First-principles data

Task: estimate the DFT-LDA result for nickel sulfide (NiS) [R-3m, no. 166] (remark: without LO-TO splitting).
Answer: highest zone-center phonon 365 cm⁻¹
Experimentally, NiS (R3m) has a highest zone-centre phonon of 370 cm⁻¹ (Raman).

Task: estimate the DFT (PBEsol) result for ordered SnS0.8Se0.2 [R-3m, no. 166] (on the lattice of Pb5S4Se) (remark: without LO-TO splitting).
Answer: highest zone-center phonon 204 cm⁻¹

Task: estimate the r2SCAN meta-GGA result for calcium magnesium oxide (CaMgO2) [Pmmn, no. 59] (+2.4% biaxial strain in the (001) plane) (remark: without LO-TO splitting).
Answer: highest zone-center phonon 533 cm⁻¹

Q: What does DFT (PBEsol) give for AgAsS4Zn [I-4, no. 82] (remark: without LO-TO splitting)?
A: The highest zone-center phonon is 382 cm⁻¹.

Task: estimate the DFT (PBEsol) result for Cd4HgSSe4 [R3m] (+0.8% biaxial strain in the (0001) plane) (remark: without LO-TO splitting).
Answer: highest zone-center phonon 268 cm⁻¹

Q: What does r2SCAN meta-GGA give for the Ta-Ni-Pt compound Ta6NiPt3 [Amm2, no. 38] (-1.5% biaxial strain in the (100) plane) (remark: without LO-TO splitting)?
A: The highest zone-center phonon is 191 cm⁻¹.

Q: What does HSE06 hybrid DFT give for Li4AgNI2 [Immm] (remark: without LO-TO splitting)?
A: The highest zone-center phonon is 603 cm⁻¹.

Task: estimate the PET-MAD-S 1.6 (machine-learned potential) result for In7N2P4As [R3m] (-0.75% uniaxial strain along [11-20]) (remark: without LO-TO splitting).
Answer: highest zone-center phonon 532 cm⁻¹